formula & space group & case & theory & remark & result & observed \\
\hline
B4P3As & R3m & - & TASK & - & computed bandgap energy 1.3 eV & - \\
Ru$_{6}$CoNi$_{3}$ & No. 99 & - & DFT (PBEsol) & - & E$_{form}$ 0.2 eV/atom & - \\
AuAg$_{4}$ & No. 71 & - & r2SCAN meta-GGA & - & unit-cell parameter a 2.909 angstrom; b-axis lattice constant 4.105 angstrom; c-axis length 14.50 angstrom; mass density 12.05 g/cm³; mean nearest-neighbour distance 2.891 angstrom & - \\
ordered Sc$_{0.4}$In$_{0.4}$Al$_{0.2}$N & No. 160 & - & DFT (PBEsol) & - & average volume per atom 11 Å³/atom & - \\
V$_{3}$W$_{6}$Mo$_{2}$ & No. 12 & - & PET-OMat-S (machine-learned potential) & - & B$_{0}$ 258 GPa & - \\
ordered In$_{0.8}$Ga$_{0.2}$As & No. 82 & - & r2SCAN0 & - & computed bandgap energy 1.4 eV & In0.8Ga0.2As (alloy, zinc blende, F-43m): band gap = 0.51 eV (film, 300 K, photoluminescence) \\
Nb$_{3}$VAs$_{4}$Te$_{4}$ & No. 5 & at p = 4 GPa & HSE06 hybrid DFT & - & total magnetic moment per atom 0.2 Bohr magnetons per atom & - \\
NiPtCo2N & P4/mmm & at 10 GPa & r2SCAN meta-GGA & - & total magnetic moment per atom 0.9 Bohr magnetons per atom & - \\
Ga$_{3}$Te$_{2}$Se$_{2}$ & No. 12 & - & r2SCAN+rVV10 & - & computed bandgap energy 0.0 eV & - \\
AgLuTe$_{2}$ & No. 166 & - & r2SCAN meta-GGA & - & electron effective mass 0.28 m_e & - \\
β-TeO2 & Pbca & -1.5% biaxial strain in the (001) plane & r2SCAN+D3(BJ) & - & average volume per atom 15 Å³/atom & unstrained TeO2 (Pbca): volume = 15.36 Å³/atom (diffraction) \\
CdB$_{2}$O$_{4}$ & No. 87 & in the unit cell of MgB$_{2}$O$_{4}$ & PBEsol+D3(BJ) & - & hole conductivity effective mass (directional harmonic mean) 1.429 m_e & - \\
Sn$_{2}$As$_{2}$Te$_{5}$ & No. 164 & - & r2SCANh & doubtful & computed direct gap E$_{g}$,dir 0.439 eV & - \\
PdV$_{7}$Ge$_{4}$ & No. 164 & - & MACE-MPA-0 (machine-learned potential) & - & E$_{form}$ -0.2 eV/atom & - \\
MgIn$_{2}$HfN$_{4}$ & No. 10 & - & sX-LDA & - & computed bandgap energy 2.3 eV & - \\
TlFeCl6 & R-3 & spins up-up-down & BLYP & - & total magnetic moment per atom 0.2 Bohr magnetons per atom & - \\
C$_{4}$H$_{10}$N$_{2}$O$_{4}$ & No. 14 & - & HSE06+D3(BJ) & - & average volume per atom 8 Å³/atom & volume = 7.73 Å³/atom (301 K, diffraction) \\
MnCo4Al5 & P4/mmm & - & DFT (PBEsol) & - & average volume per atom 11 Å³/atom & - \\
Sc2PdSi2 & C2/m & +2.4% uniaxial strain along [001], other dimensions held & DFT (PBEsol) & - & strain energy 5.859 meV atom⁻¹; stress along the uniaxial loading direction (positive for tension) 4.521 GPa & - \\
Rh$_{7}$Zn & No. 225 & - & r2SCAN+D3(BJ)-ATM+SOC & - & mean density of states in a window of roughly ±0.2 eV centred on E$_{F}$ 0.945 states/eV per atom & - \\
TaAs & No. 189 & - & PET-MAD-S 1.6 (machine-learned potential) & - & average volume per atom 20 Å³/atom & - \\
Al$_{2}$BNP$_{2}$ & No. 8 & - & MS0 & doubtful & electron effective mass 0.32 m_e & - \\
AuPbSb & No. 216 & in the unit cell of AuSnSb & optB88-vdW & - & B$_{0}$ 74 GPa & - \\
Fe$_{3}$Sn$_{2}$ & No. 166 & - & PBEsol+DMFT & - & maximum PM-phase persistent d-shell moment 1.477 Bohr magnetons; largest instantaneous d-electron local moment 2.164 Bohr magnetons; quasiparticle mass renormalisation 3.592 & - \\
RhPd$_{5}$ & No. 65 & - & PET-OMat-S (machine-learned potential) & - & G$_{H}$ 55.11 GPa; polycrystalline Young's modulus (Hill) 148.6 GPa; ν (Hill average) 0.348; aggregate compressional wave velocity V$_{P}$ 4.504 km/s; transverse elastic wave velocity in the polycrystal 2.175 km/s; Debye temperature Θ$_{D}$ from the average sound velocity 294.6 K & - \\
SrMg$_{2}$Ti$_{2}$O$_{7}$ & No. 8 & - & HSE06 hybrid DFT & - & average volume per atom 11 Å³/atom & - \\
Pt$_{3}$Ir$_{2}$Al & No. 65 & - & SevenNet-0 (machine-learned potential) & - & average volume per atom 15 Å³/atom & - \\
TiRu$_{2}$MoN$_{4}$ & No. 164 & at p = 6 GPa & r2SCAN meta-GGA & - & average volume per atom 10 Å³/atom & - \\
BN & F-43m & +1% biaxial strain in the (111) plane & PBE0 & - & computed direct gap E$_{g}$,dir 11.06 eV & BN (hexagonal (layered), P63/mmc): smallest direct gap = 6.42 eV (film, 300 K, photocurrent excitation spectroscopy) \\
Ag$_{3}$ZrF$_{7}$ & No. 160 & - & BEEF-vdW & doubtful: it includes the strain energy of another functional's geometry & E$_{form}$ -2.3 eV/atom & - \\
Fe$_{3}$Ir$_{2}$PdNi$_{6}$ & No. 25 & - & MACE-MPA-0 (machine-learned potential) & - & E$_{form}$ -0.1 eV/atom & - \\
Ag$_{2}$SnS$_{2}$Te & No. 36 & uniaxial strain ε = +1.5% along [100] & HSE06 hybrid DFT & - & average volume per atom 28 Å³/atom & - \\